We ran PBEsol on Cs2O6IBr (Cm) (-2% biaxial strain in the (001) plane) and found that its low-frequency dielectric constant is 7.
We ran LDA on Mg3SeTe2 (P3m1) and found that its low-frequency dielectric constant is 8.
We ran PBE+D3(BJ) on CuAlSe2 (R-3m) and found that its low-frequency dielectric constant is 11. Experimentally, CuAlSe2 (I-42d) has a static permittivity of 8.28 (in the basal plane, polarised infrared reflectivity).
We ran PBE on AlN (F-43m) (-1% uniaxial strain along [001]) and found that its low-frequency dielectric constant is 9. In experiments on AlN (F-43m), the static permittivity is 8.07 (film, from the ellipsometric dielectric function).